Simulation summary

At the PET-OMat-S (machine-learned potential) level, orthorhombic NiSi (Pmmn) (biaxial ε∥ = +0.75%, (001) plane) shows a volume per atom of 12 A^3/atom. When unstrained NiSi (Pnma) is measured, the volume is 12.15 Å³/atom (diffraction).

According to PBEsol, rock-salt NTh has a volume per atom of 17 A^3/atom. As measured, it has a volume of 17.01 Å³/atom (diffraction).

At the LAK level, orthorhombic CdCl2 (Pnnm) shows a volume per atom of 26 A^3/atom. Experimentally, CdCl2 (R-3m) has a volume of 24.94 Å³/atom (diffraction).

According to r2SCAN, hexagonal Hf5N6Zr (P-6m2) (under an applied pressure of 16 GPa) has a volume per atom of 11 A^3/atom.

At the PBE+D3(BJ) level, trigonal Al4SSe3 (P3m1) (biaxial ε∥ = +1.6%, (0001) plane) shows a volume per atom of 24 A^3/atom.

According to GFN1-xTB (tight binding), trigonal GeSi (P-3m1) has a volume per atom of 23 A^3/atom.

At the r2SCAN+D3(BJ) level, AuTe2Cl (Cmcm) (+1% uniaxial strain along [100]) shows a volume per atom of 27 A^3/atom. In the lab, unstrained AuTe2Cl (Cmcm) shows a volume of 26.16 Å³/atom (diffraction).

At the PET-OMat-S (machine-learned potential) level, tetragonal Br6Cu2LiRb (I-4m2) (under an applied pressure of 1.5 GPa) shows a volume per atom of 27 A^3/atom.

According to r2SCAN, monoclinic As5In8P3 (Pm) (biaxial ε∥ = -2%, (001) plane) has a volume per atom of 27 A^3/atom.

At the MACE-MPA-0 (machine-learned potential) level, trigonal Au6CuIn2Pd (P3m1) shows a volume per atom of 20 A^3/atom.

At the CHGNet 0.3.0 (machine-learned potential) level, orthorhombic Mo5Nb2 (Fmmm) (uniaxially strained by -2% along [100]) shows a volume per atom of 16 A^3/atom.

According to r2SCAN, HfTaCN (P3m1) has a volume per atom of 12 A^3/atom.

According to r2SCAN, hexagonal In3Pd8Sn (P-6m2) has a volume per atom of 17 A^3/atom.

According to PBE, tetragonal AsEuPPd2 (P4mm) has a volume per atom of 19 A^3/atom.

According to r2SCAN, KF (Fm-3m) (+2.4% biaxial strain in the (001) plane) has a volume per atom of 20 A^3/atom. Experiment gives unstrained KF (Fm-3m) a volume of 19.11 Å³/atom (diffraction).

According to LDA, monoclinic N6SiZr5 (C2/m) has a volume per atom of 11 A^3/atom.

At the PBEsol level, tetragonal HfS4Zr (P-4m2) shows a volume per atom of 20 A^3/atom.

At the PBEsol level, monoclinic Cd3P2Pd3 (Pm) shows a volume per atom of 17 A^3/atom.

At the PBEsol level, hexagonal MoRu6Ti (P-6m2) shows a volume per atom of 14 A^3/atom.

According to PET-OMat-S (machine-learned potential), PdIrSi (P-62m) has a volume per atom of 14 A^3/atom.

At the PBE+D3(BJ) level, zinc-blende GaAs (F-43m) (-0.8% uniaxial strain along [110]) shows a volume per atom of 23 A^3/atom. When unstrained GaAs (F-43m) is measured, the volume is 22.59 Å³/atom (diffraction).

According to PBEsol, NbVC2 (R3m) has a volume per atom of 12 A^3/atom.

At the PBE+D3 level, OZn (uniaxially strained by +1.5% along [11-20]) shows a volume per atom of 12 A^3/atom. In experiments on unstrained OZn (P63mc), the volume is 11.90 Å³/atom (293 K, diffraction).

At the PET-OMAD-S (machine-learned potential) level, Sc2Ni2Sn (P4/mbm) (+0.75% uniaxial strain along [001]) shows a volume per atom of 16 A^3/atom. In the lab, unstrained Sc2Ni2Sn (P4/mbm) shows a volume of 17.00 Å³/atom (diffraction).

According to PET-MAD-S 1.6+D3(BJ) (machine-learned potential), trigonal Mo2S2SeTe (P3m1) (uniaxially strained by -2% along [11-20]) has a volume per atom of 20 A^3/atom.

According to LDA, TaNbAl6 (C2/m) has a volume per atom of 15 A^3/atom.

At the rigid-ion Morse (force field) level, tetragonal BaO6SnSrZr (P4/nmm) shows a volume per atom of 14 A^3/atom.

According to SevenNet-l3i5 (machine-learned potential), CoNi3Ge2Si2 (Pm) has a volume per atom of 13 A^3/atom.

At the PBEsol level, cubic AuCu2 (Fm-3m) shows a volume per atom of 16 A^3/atom.

According to Stillinger-Weber (force field), monoclinic Hg3S2Se (Cm) has a volume per atom of 26 A^3/atom.

At the rev-vdW-DF2 level, orthorhombic FGe2N (Aem2) (under an applied pressure of 3 GPa) shows a volume per atom of 14 A^3/atom.

At the revPBE level, cubic FeHfO6Sr2 (Fm-3m) (spin-restricted) shows a volume per atom of 13 A^3/atom.